formula & space group & system & lab value & theory & remark & cell volume per atom [Å³ per atom] \\
\hline
GeSi$_{5}$ & #13 & +1% biaxial strain in the (001) plane & - & r2SCAN meta-GGA & - & 20.8 \\
NbMoWReSe$_{8}$ & #25 & +1.5% biaxial strain in the (010) plane & - & rVV10 & - & 21.9 \\
CuInBr$_{4}$ (copper indium bromide) & #82 & - & - & GGA-PBEsol & doubtful: two programs disagree under PBEsol & 30.7 \\
stannite Cu$_{2}$ZnSiTe$_{4}$ & #121 & -3% uniaxial strain along [110] & - & GGA-PBEsol & - & 25.8 \\
Ir$_{8}$Ni$_{3}$ intermetallic & #12 & - & - & r2SCAN meta-GGA & - & 13.4 \\
GaSeBr7 & Pc & -1% uniaxial strain along [100] & unstrained GaSeBr7 (Pc): volume 33.69 Å³/atom (208 K, diffraction) & r2SCAN+D3(BJ) & - & 33.6 \\
cubic Laves phase EuRh$_{2}$ & - & - & volume 17.73 Å³/atom (diffraction) & GGA-PBEsol & - & 17.6 \\
Mn$_{13}$Fe$_{3}$ intermetallic & #38 & -1.2% biaxial strain in the (100) plane & - & SevenNet-0 (machine-learned potential) & - & 10.7 \\